We ran GGA-PBE on ordered Cs0.5Na0.5Cl in Cmcm and found that its mean atomic volume is 32.4 Å3/atom.
We ran GGA-PBEsol on ordered Ga0.5Al0.5N in R3m (+0.75% uniaxial strain along [11-20]) and found that its mean atomic volume is 11.0 Å3/atom.
When ordered In0.5Ga0.5 in R-3m is calculated with GGA-PBEsol, the mean atomic volume is 22.0 Å3/atom.
We ran r2SCAN meta-GGA on rutile TiO2 in P4_2/mnm (+3.6% biaxial strain in the (001) plane) and found that its mean atomic volume is 11.0 Å3/atom. Experiment gives unstrained TiO2 (P42/mnm) a volume of 10.38 Å³/atom (diffraction).
When AlNb in P-6m2 is calculated with LAK, the mean atomic volume is 17.7 Å3/atom.
When rutile HfO2 in P4_2/mnm is calculated with BLYP, the mean atomic volume is 13.1 Å3/atom. As measured, HfO2 (P21/c) has a volume of 11.53 Å³/atom (diffraction).
When 3C-GaP is calculated with r²SCAN+D3(BJ)-ATM, the mean atomic volume is 20.0 Å3/atom. Measurements on it find a volume of 20.24 Å³/atom (diffraction).
We ran GGA-PBEsol on ScAs2S4I in P4/mmm and found that its mean atomic volume is 26.7 Å3/atom.
When Ir2RuTiO8 in Cmm2 (+0.8% uniaxial strain along [010]) is calculated with GGA-PBE, the mean atomic volume is 10.9 Å3/atom.
When Zn3CTe in Pmmm (at 8 GPa) is calculated with PET-OMAD-S (machine-learned potential), the mean atomic volume is 15.7 Å3/atom.
When CuInTe2 in R3m is calculated with optB88-vdW, the mean atomic volume is 31.0 Å3/atom. When CuInTe2 (I-42d) is measured, the volume is 29.33 Å³/atom (diffraction).
When Si2GeO6 in C222 is calculated with GGA-PBE, the mean atomic volume is 14.8 Å3/atom.